Formula & Space group & System & Theory & Remark & Result & measured \\
\hline
monoclinic CuAl$_{3}$(010) & C2/m, no. 12 & 5.6 Å thick film & r2SCAN meta-GGA & - & density of states within about 0.2 eV of the Fermi energy 0.376 states/eV per atom & - \\
Sn3Si4Ge & R3 & - & r2SCAN meta-GGA & - & cell volume per atom 23 Å³/atom & - \\
alpha-GaGeTe & - & 2D sheet, 2L & HSE06 hybrid DFT & - & calculated VBM–CBM gap 1.1 eV & - \\
SrF$_{2}$ & - & film, in (111) orientation,, ~10 Å thick, outermost F replaced by Cl & r2SCAN meta-GGA & - & E$_{vac}$ − E$_{CBM}$ 3.1 eV & - \\
monoclinic TaCl$_{4}$ & C2/m, no. 12 & - & DFT-LDA & - & cell volume per atom 22 Å³/atom & volume = 24.57 Å³/atom (diffraction) \\
D03 Fe$_{3}$Ga(110) & - & 8.0 Å thick film & DFT (PBEsol) & - & density of states within about 0.2 eV of the Fermi energy 0.941 states/eV per atom; spin polarization near the Fermi level -40.48 %; largest local magnetic moment (spin contribution) 2.458 μ_B & - \\
triclinic Ta$_{3}$NbO$_{10}$ & P1, no. 1 & - & WC & doubtful: it includes the strain energy of another functional's geometry & ΔH$_{mix}$ relative to Nb$_{2}$O$_{5}$ (C2/c) and Ta$_{2}$O$_{5}$ (C2/c) 0.436 meV/atom & - \\
rhombohedral MnBi$_{2}$Te$_{4}$ & R-3m, no. 166 & - & HSE06 hybrid DFT & - & calculated VBM–CBM gap 1.1 eV & band gap = 0.17 eV (single crystal, 30 K, infrared interband onset) \\
orthorhombic GeSi$_{2}$N$_{4}$ & Imma, no. 74 & V$_{\mathrm{Ge}}^{0}$, cell size N$_{atoms}$ = 28 & PBE0 & - & calculated largest E$_{g}$ near the Fermi energy 0.443 eV; calculated ε(lowest unoccupied) − ε(highest occupied) 0.000 eV; net spin magnetization integrated over the cell 3.999 μ_B; largest local magnetic moment (spin contribution) 0.485 μ_B & - \\
orthorhombic Fe$_{2}$PtNi(110) & Pmmm, no. 47 & 4.2 Å thick film & EAM (force field) & - & surface energy σ 2.1 J m⁻² & - \\
BiSbTe$_{3}$ & - & Sn$_{\mathrm{Bi}}$ in a sheet, 1 in every 4 substituted & DFT (PBE) & - & substitution energy E$_{sub}$ 0.3 eV & - \\
trigonal Cs$_{6}$Cu$_{2}$SO & P-3m1, no. 164 & - & SevenNet-l3i5 (machine-learned potential) & - & incompressibility 4 GPa & - \\
3R-MoSe$_{2}$ & - & 2D sheet, 1 monolayer & PBE+D2 & - & ionization potential 5.3 eV & - \\
triclinic GaAl$_{4}$AsSb$_{4}$(010) & P1, no. 1 & 6.5 Å thick film & HSE06@PBE & - & calculated minimum vertical band gap 0.889 eV & - \\
Ga5AlP6 & P3m1 & Cd substituting for Al, 1 in 4 & AM05 & doubtful & net spin magnetization integrated over the cell 0.045 μ_B; largest local magnetic moment (spin contribution) 0.005 μ_B & - \\
ZrTiSi$_{2}$ & - & film, in (100) orientation,, around 7 Å in thickness, indices relative to the ordered structure's axes, outermost Ti exchanged for Hf & DFT (PBEsol) & - & vacuum work function 3.6 eV & - \\
monoclinic Cd$_{2}$Zn$_{3}$Se$_{3}$Te$_{2}$ & Cm, no. 8 & Bi$_{\mathrm{Se}}$ (next to 4 Zn), 1 in every 9 substituted & HSE06 hybrid DFT & - & calculated largest E$_{g}$ near the Fermi energy 0.777 eV; largest local magnetic moment (spin contribution) 0.236 μ_B & - \\
orthorhombic CoCu(001) & Pmmn, no. 59 & 15.0 Å thick film & DFT (PBEsol) & - & vacuum work function 4.5 eV & - \\
monoclinic In$_{3}$Ga$_{3}$S$_{2}$Se$_{4}$ & Cm, no. 8 & - & HSE06@PBE & - & calculated VBM–CBM gap 1.2 eV & - \\
rhombohedral Bi$_{2}$S$_{3}$ & R-3m, no. 166 & 2D sheet, 3L & HSE06@PBE & - & calculated minimum vertical band gap 1.355 eV & Bi2S3 (Pnma): smallest direct gap = 1.7 eV (electrodeposited film) \\
Nb2AsP & Imm2 & (010) surface, 3.4 Å film & DFT (PBE) & doubtful: it includes the strain energy of another functional's geometry & surface energy σ 1.8 J m⁻² & - \\
monoclinic BiSbS$_{3}$ & P2$_{1}$/m, no. 11 & 2D sheet, 2L & HSE06@PBE & - & calculated VBM–CBM gap 1.2 eV & - \\
In2AlAs3 & I-4m2 & Si substituting for Al, 1 in 5 & DFT-LDA & doubtful: it includes the strain energy of another functional's geometry & substitution energy E$_{sub}$ 1.7 eV & - \\
GaS & P-6m2 & sheet, 4 layers & GLLB-SC & - & CBM effective mass 0.50 m₀ & - \\